First-principles data

PBE+D3(BJ) gives MoSi2-type Au2Al [I4/mmm] (-3% uniaxial strain along [001]) an atomic volume of 16.1 Å3/atom.

PET-OMAD-S (machine-learned potential) gives C2GeSi5 [#25] (-0.5% (001) biaxial strain) an atomic volume of 14.7 Å3/atom.

PET-MAD-S 1.6 (machine-learned potential) gives Si4TaTi2V [#25] an atomic volume of 14.5 Å3/atom.

PBEsol predicts that AsGa2N [#156] (+2.4% (0001) biaxial strain) has an atomic volume of 17.2 Å3/atom.

PET-MAD-S 1.6 (machine-learned potential) gives Al4Ge3SiY4 [#38] (+1% (001) biaxial strain) an atomic volume of 20.4 Å3/atom.

PBEsol predicts that AsNNa6 [#187] has an atomic volume of 20.8 Å3/atom.

optB88-vdW gives PtS4Ta [#10] (1.5 GPa) an atomic volume of 19.5 Å3/atom.

PBEsol predicts that Ge2Si [#156] ([11-20] axis strained uniaxially by +1%) has an atomic volume of 22.0 Å3/atom.

PBEsol gives Co5Fe6Ni [#65] (-1% (001) biaxial strain) an atomic volume of 10.9 Å3/atom.

In the lab, unstrained SiC (P63mc) shows a volume of 10.34 Å³/atom (diffraction). PBEsol predicts that 2H-SiC [P63mc] (+1.5% biaxial strain in the (0001) plane) has an atomic volume of 10.6 Å3/atom.

EAM (force field) predicts that Mo2Ta [#139] has an atomic volume of 16.3 Å3/atom.

rev-vdW-DF2 predicts that SnSeTe [R3m] has an atomic volume of 29.3 Å3/atom.